First-principles data

Crystal & Space group & Method & Atomic volume [A^3/atom] & observed \\
\hline
Pb$_3$S$_2$Se & C2/c & WC & 26.5 & - \\
GaBi$_2$Zr$_3$ & Cmcm & HSEsol & 23.0 & - \\
NiCo$_3$Zr$_2$ & R-3m & HSE06 & 13.3 & - \\
copper cadmium germanium sulfide & Fmm2 & HSE06 & 20.1 & Cu2CdGeS4 (Pmn21): volume = 19.85 Å³/atom (diffraction) \\
MoWN$_2$ & R-3m & r2SCAN & 10.2 & - \\
SnHg3Se4 & I-42m & MACE-MPA-0 (machine-learned potential) & 33.3 & - \\
GaSeS & Pmna & HSE06 & 24.7 & - \\
Ir$_4$Ru$_2$NbTa & Pmm2 & PBEsol & 14.5 & - \\
BiSbSe$_3$ & Cm & PBEsol & 29.4 & - \\
Hg$_5$MgTe$_6$ & P3m1 & PBEsol & 34.4 & - \\
HgPb$_4$Te$_5$ & I4/mmm & GFN1-xTB (tight binding) & 29.7 & - \\
CuPt & Pm-3m & PET-OMat-S (machine-learned potential) & 13.7 & - \\